First-principles data

Compound & Symmetry & Case & Method & Remark & Result & measured \\
\hline
Na$_2$ZnGeCl$_6$ & R3, rhombohedral & - & vdW-DF3-opt1 & - & hole effective mass (harmonic mean over directions) 4.246 m_0 & - \\
Na$_2$LaYTe$_4$ & P2/m, monoclinic & - & DFT (PBEsol) & - & ω$_{max}$(Γ) of the simulation cell 176.3 cm-1 & - \\
cubic BAs & F-43m & +2% uniaxial strain along [001] & SCAN+rVV10 & - & volume per atom 13.8 A^3/atom & unstrained BAs (F-43m): volume = 13.63 Å³/atom (diffraction) \\
MgCdZnTe$_2$Se & C2, monoclinic & - & DFT (PBEsol) & - & E$_{form}$ -0.60 eV/atom & - \\
LiNbO$_3$ & P4mm, tetragonal & - & DFT (PBEsol) & - & E$_{form}$ -2.60 eV/atom & LiNbO3 (R3c): formation enthalpy = -1338 kJ/mol \\
wurtzite-derived Mg$_2$PN$_3$ & - & - & MGGAC & - & calculated band-gap energy 4.73 eV & band gap = 5.3 eV (powder, N K-edge X-ray emission and absorption spectroscopy) \\
NaCuO & I4/mmm, tetragonal & - & r2SCAN meta-GGA & without LO-TO splitting & highest-frequency Γ mode without LO–TO splitting 605 cm-1 & - \\
K$_2$PdS$_2$ & Cmc2$_1$, orthorhombic & - & SevenNet-0 (machine-learned potential) & - & bulk modulus B$_0$ 33 GPa & - \\